Simulation summary

## cubic spinel zinc gallate, pressurized to 3 GPa
r²SCAN results
mean lattice thermal conductivity at 300 K: 29.12 W/(m K)
mean lattice thermal conductivity at 300 K with a single isotope of each element: 29.67 W/(m K)
observed: ZnGa2O4 (Fd-3m) at ambient pressure: thermal conductivity 22.1 W/(m K) (single crystal, 295 K, laser flash diffusivity)

## tetragonal GeSi₅ [I-4m2, #119], pressurized to 3 GPa
PET-OMat-S (machine-learned potential) results
mean lattice thermal conductivity at 300 K: 62.20 W/(m K)
lattice thermal conductivity across the c axis at 300 K: 69.44 W/(m K)
lattice thermal conductivity along the c axis at 300 K: 47.71 W/(m K)
mean lattice thermal conductivity at 300 K with a single isotope of each element: 68.62 W/(m K)

## rhombohedral HgCd₃Se₄ [R3m, #160]
r²SCAN results
remark: doubtful
mean lattice thermal conductivity at 300 K: 1.653 W/(m K)
lattice thermal conductivity along the c axis at 300 K: 1.173 W/(m K)
mean lattice thermal conductivity at 300 K with a single isotope of each element: 1.671 W/(m K)

## rhombohedral aluminum nitride [R3m, #160], under uniaxial strain of +1.6% in the [0001] direction
PET-OMat-S (machine-learned potential) results
mean lattice thermal conductivity at 300 K: 182.4 W/(m K)
lattice thermal conductivity across the c axis at 300 K: 205.7 W/(m K)
mean lattice thermal conductivity at 300 K with a single isotope of each element: 182.6 W/(m K)
observed: AlN (P63mc): thermal conductivity 2.5 W/(cm K) (single crystal, 300 K, grown by sublimation); unstrained AlN (P63mc): thermal conductivity 170 W/(m K) (manufacturer's data)

## Sc2O2S [P-3m1], -4.5% uniaxial strain along [0001]
PET-OMat-S+D3(BJ) (machine-learned potential) results
mean lattice thermal conductivity at 300 K: 17.47 W/(m K)
lattice thermal conductivity across the c axis at 300 K: 18.33 W/(m K)
lattice thermal conductivity along the c axis at 300 K: 15.73 W/(m K)
mean lattice thermal conductivity at 300 K with a single isotope of each element: 17.60 W/(m K)

## tetragonal SrBaTe₂ [P4/mmm, #123]
PET-MAD-S 1.6 (machine-learned potential) results
mean lattice thermal conductivity at 300 K: 5.646 W/(m K)
lattice thermal conductivity across the c axis at 300 K: 5.777 W/(m K)
lattice thermal conductivity along the c axis at 300 K: 5.384 W/(m K)
mean lattice thermal conductivity at 300 K with a single isotope of each element: 5.749 W/(m K)

## hexagonal calcium telluride [P6₃/mmc, #194], under uniaxial strain of +1.5% in the [1-100] direction
PET-OMat-S+D3(BJ) (machine-learned potential) results
mean lattice thermal conductivity at 300 K: 5.441 W/(m K)
lattice thermal conductivity across the c axis at 300 K: 5.033 W/(m K)
lattice thermal conductivity along the c axis at 300 K: 6.257 W/(m K)
mean lattice thermal conductivity at 300 K with a single isotope of each element: 5.615 W/(m K)

## tetragonal B₇N₅P₂ [I-4m2, #119], pressurized to 10 GPa
PET-OMat-S+D3(BJ) (machine-learned potential) results
mean lattice thermal conductivity at 300 K: 201.0 W/(m K)
lattice thermal conductivity across the c axis at 300 K: 252.2 W/(m K)
mean lattice thermal conductivity at 300 K with a single isotope of each element: 231.3 W/(m K)